Compound & Space group & Theory & Average volume per atom [Å^3/atom] & experiment \\
\hline
NaNbSeS & P3m1 & r²SCAN & 19.2 & - \\
ScMg3 & Pm-3n & r²SCAN & 23.6 & - \\
LiReO4 & C2/m & r²SCAN & 13.7 & LiReO4 (P-1): volume = 14.47 Å³/atom (diffraction) \\
ZnPtTeO6 & P321 & r²SCAN & 11.1 & - \\